First-principles data

With HSE, we obtain for a magnesium-for-lithium substitution (Mg_Li) in sodium lithium rhodium hydride Na₂LiRhH₆ (space group Fm-3m) (1 in 4) (remark: doubtful: it includes the strain energy of another functional's geometry) a substitution energy of 1.48 eV.
With HISS, we obtain for Co₂NiAu₆Ga₆ intermetallic (space group R3) a computed band gap of 0.00 eV.
Calculations on an aluminum-for-iron substitution (Al_Fe) in Ta₄FeCu intermetallic (space group P4/mcc) (1 in 4) with GGA-PBEsol yield a substitution energy of 0.23 eV.
With HSE, we obtain for a neutral native zinc interstitial (Znᵢ) in magnesium cadmium zinc oxide Mg₂CdZn₅O₈ (space group P3m1) (48-atom cell, from the pure elements) a formation energy of 1.56 eV.
With GGA-PBEsol, we obtain for a copper-for-gold substitution (Cu_Au) in TiAu₂Al intermetallic (space group Fm-3m) (1 in 16) a density of states within about 0.4 eV of the Fermi level of 0.639 states/eV per atom.
Calculations on a neutral germanium vacancy defect (Vac_Ge) (site 2 of 3) in scandium germanide ScGe₃ (space group Cmcm) (32-atom cell) with GGA-PBEsol yield a density of states within about 0.4 eV of the Fermi level of 0.399 states/eV per atom.
With DSH, we obtain for a neutral sulfur-on-selenium antisite defect (S_Se) in ZrSSe (space group P2/m) (24-atom cell) a computed widest gap near the Fermi level of 1.339 eV and a computed gap between filled and empty levels of 1.339 eV. Experiment gives undoped ZrSSe (alloy, P-3m1) a band gap of 1.32 eV (optical absorption).
With DFT-LDA, we obtain for the niobium carbide Nb₃C₂ (space group P4/mbm) a volume of 11.5 Å³ per atom.
With GGA-PBEsol, we obtain for a neutral gold-on-aluminum antisite defect (Au_Al) in HfAuAl intermetallic (space group F-43m) (48-atom cell) a computed widest gap near the Fermi level of 0.443 eV and a computed gap between filled and empty levels of 0.000 eV.
Calculations on a neutral nitrogen vacancy defect (Vac_N) (next to 4 Al) in Al₄Ga₂N₃As₃ (space group P3m1) (36-atom cell, from the pure elements) with optB88-vdW (remark: doubtful: it includes the strain energy of another functional's geometry) yield a formation energy of 3.43 eV.
With optPBE-vdW, we obtain for the (110) facet of Y₈Zn₂In intermetallic (space group C2/m) (14.4 Å film) a work function of 3.05 eV.
With GGA-PBEsol, we obtain for the (110) facet of vanadium manganese arsenide VMn₂As (space group Fm-3m) (16.0 Å film) (remark: doubtful) a computed band gap of 0.00 eV.
With r²SCAN, we obtain for La₅CoAu₂ intermetallic (space group Pbam) a volume of 29.1 Å³ per atom.
With r²SCAN, we obtain for the (11-20) facet of vanadium rhodium carbide V₂RhC (space group R3m) (7.1 Å film) a work function of 3.99 eV.
Calculations on Rh substituting for Co in MgLa2Co2 (space group P4/mbm) (1 in 12) with HSE yield a density of states within about 0.4 eV of the Fermi level of 0.648 states/eV per atom, a spin polarisation near the Fermi level of -8.72 %, a net spin moment of the cell of 11.37 μB and a largest spin moment on one atom of 2.058 μB.
With HSE, we obtain for a neutral magnesium vacancy defect (Vac_Mg) in Mg₂ZnGa₉ intermetallic (space group P4/mmm) (24-atom cell) a density of states within about 0.4 eV of the Fermi level of 0.315 states/eV per atom.
With GGA-PBEsol, we obtain for the calcium magnesium fluoride CaMgF₄ (space group I4₁md) a shear modulus (Hill average) of 26.49 GPa, a Young's modulus (Hill average) of 71.45 GPa, an energy of mixing from MgF2 and CaF2 in the P42/mnm structure of 31.29 meV/atom, a Poisson's ratio (Hill average) of 0.349, a longitudinal speed of sound in a polycrystal of 6.242 km/s and a transverse speed of sound in a polycrystal of 3.008 km/s.
With GGA-PBEsol, we obtain for the (0001) facet of Mn₃Ni intermetallic (space group P6₃/mmc) (3.9 Å film) a work function of 5.20 eV.
Calculations on the (101) facet of Ta₂Ru₃Al intermetallic (space group P4/mmm) (5.9 Å film) with r²SCAN yield a computed band gap of 0.00 eV.
Calculations on a gold-for-zinc substitution (Au_Zn) in Ti₂TaZn₆ intermetallic (space group P6/mmm) (1 in 18) with HSE12s yield a density of states within about 0.4 eV of the Fermi level of 0.470 states/eV per atom.
Calculations on Mn5Ga6 (space group Immm) with GGA-PBEsol (remark: without LO-TO splitting) yield a highest zone-center phonon of 276 cm⁻¹.
Calculations on the (11-20) facet of BaSrPt intermetallic (space group P3m1) (11.0 Å film) with SevenNet-0 (machine-learned potential) yield a surface energy of 0.34 J/m².
With SevenNet-l3i5 (machine-learned potential), we obtain for Mg₂Sc₂Co intermetallic (space group I4/mmm) a volume of 20.1 Å³ per atom.
Calculations on a neutral native tin interstitial (Snᵢ) in SnLi₂GeS₄ (space group Cm) (32-atom cell, from the pure elements) with DFT-LDA (remark: doubtful: it includes the strain energy of another functional's geometry) yield a formation energy of 1.61 eV.